## IrNi2Si4V2 in P3m1, trigonal
AM05+SOC results
magnetic moment per atom: 0.16 μB/atom

## SnGeTe2 in R-3m
LC-ωPBE results
calculated minimum direct energy gap: 4.071 eV

## Mg4Pt3Zn in P4/mmm, tetragonal
AM05 results
remark: doubtful: it includes the strain energy of another functional's geometry
E_f: -0.62 eV per atom

## Sc3Hf2TaCo6 in Cmmm
r2SCAN+rVV10 results
volume per atom: 15.4 Å^3/atom

## IrO6Sr2Zr in C2/m, monoclinic
DFT-HSE06 results
magnetic moment per atom: 0.10 μB/atom

## B19 PtV, pressurized to 10 GPa
DFT-r2SCAN results
DOS within ~0.2 eV of EF: 0.916 states/eV per atom
average vF: 3.404 10⁵ m/s

## C20H10N2 in P-1, triclinic, pressurized to 4 GPa
PET-OMat-S+D3(BJ) (machine-learned potential) results
lowest zone-center optical phonon frequency (negative if imaginary): 77.10 1/cm

## CaN2O8Zr in P-3, trigonal
mBJ results
remark: doubtful
CBM effective mass: 4.24 m_e

## As2Ga5Sb3 in I-4m2, tetragonal, uniaxially strained by +1.6% along [110]
DFT-PBEsol results
strain energy: 1.267 meV per atom
uniaxial stress σ (positive in tension): 1.058 GPa

## Cd2Hg2S2SeTe in Cm, monoclinic, ordered Cm structure
PET-OMAD-S (machine-learned potential) results
bulk elastic modulus: 51 GPa

## Ca2CrO4 in I4/mmm
DFT-r2SCAN results
volumetric mass density: 3.974 g/cm^3
average nearest-neighbour interatomic distance: 2.002 angstrom
unit-cell parameter a: 3.694 angstrom
cell parameter along the c axis: 12.01 angstrom
mean distance d_avg of the 6 nearest atoms from the Cr site: 1.887 angstrom

## MoNi2Ru3 in Amm2, orthorhombic, uniaxially strained by +1% along [100]
MACE-MPA-0 (machine-learned potential) results
strain energy: 1.543 meV per atom
uniaxial stress σ (positive in tension): 3.682 GPa

## CaCoIn in Pnma, orthorhombic
DFT-r2SCAN results
volume per atom: 20.7 Å^3/atom

## CdI3Li in C2/m, monoclinic
ωB97X results
calculated energy band gap: 7.99 eV

## CaFePtSi2 in I-4m2, tetragonal
DFT (LDA) results
DOS within ~0.2 eV of EF: 0.427 states/eV per atom

## LiPRu2 in Cmcm, orthorhombic
DFT (LDA) results
DOS within ~0.2 eV of EF: 0.382 states/eV per atom

## BaS4Ti in C2/c, monoclinic
GLLB-SC results
remark: doubtful
CBM effective mass: 2.72 m_e

## TiS in P63/mmc
DFT-HSE06 results
bulk elastic modulus: 157 GPa

## MoSe8Ta2W in P-6m2, hexagonal, uniaxially strained by +0.8% along [11-20]
SOGGA results
DOS within ~0.4 eV of EF: 0.368 states/eV per atom

## VSn in P6/mmm, +2% biaxial strain in the (10-10) plane
SevenNet-l3i5 (machine-learned potential) results
volume per atom: 20.3 Å^3/atom

## Co2Pd2Pt in I4mm
DFT-PBEsol results
volume per atom: 13.1 Å^3/atom

## Al5CuRh4 in P4/mmm, tetragonal
PET-OMat-S (machine-learned potential) results
remark: without LO-TO splitting
ω_max(Γ): 386 1/cm

## Cd3Se5TeZn3 in P3m1, trigonal
MS-PBEl results
CBM effective mass: 0.09 m_e

## KLuS2 in P63/mmc
DFT-PBEsol results
volumetric mass density: 4.824 g/cm^3
average nearest-neighbour interatomic distance: 2.794 angstrom
unit-cell parameter a: 3.903 angstrom
cell parameter along the c axis: 14.52 angstrom
mean distance d_avg of the 6 nearest atoms from the Lu site: 2.681 angstrom

## Ca3Sr3Zn2 in Pmm2, orthorhombic
WC results
remark: doubtful: it includes the strain energy of another functional's geometry
energy per atom referenced to the Pmma atomic arrangement: 0.568 meV per atom

## NpPd3 in P6_3/mmc, hexagonal
DFT-PBEsol results
DOS within ~0.4 eV of EF: 1.903 states/eV per atom
spin polarization P close to the Fermi level: 93.14 %
largest on-site spin moment: 3.122 μ_B
expt.: NpPd3 (Pm-3m): ordered moment 2 μB (for Np, give or take 0.1, below 45 K, by neutron diffraction, on a quenched sample)

## Si3V2Zr2 in C2/m, monoclinic
DFT-r2SCAN results
volume per atom: 15.9 Å^3/atom

## α-lithium oxide
optB88-vdW results
volume per atom: 8.2 Å^3/atom
expt.: volume 8.18 Å³/atom (diffraction)

## Pb3Cd2Te5 in R-3m
DFT-HSE06 results
volumetric mass density: 7.754 g/cm^3
average nearest-neighbour interatomic distance: 3.132 angstrom
unit-cell parameter a: 4.487 angstrom
cell parameter along the c axis: 54.70 angstrom
mean distance d_avg of the 6 nearest atoms from the Te site: 3.170 angstrom

## Co4Ni3Pt in Pmm2, orthorhombic, (010)-plane biaxial strain: -2%
DFT-r2SCAN results
DOS within ~0.2 eV of EF: 0.854 states/eV per atom
spin polarization P close to the Fermi level: -67.83 %
largest on-site spin moment: 1.955 μ_B

## CoFeTaTi in F-43m, cubic, (001)-plane biaxial strain: -2%
LDA (VWN) results
DOS within ~0.2 eV of EF: 1.238 states/eV per atom
average vF: 2.784 10⁵ m/s
spin polarization P close to the Fermi level: 1.39 %
largest on-site spin moment: 0.492 μ_B

## Ba2TlNbO6 in R-3, -0.8% uniaxial strain along [0001]
DFT-HSE06 results
remark: doubtful
hole eff. mass (directional harmonic avg.): 0.682 m_e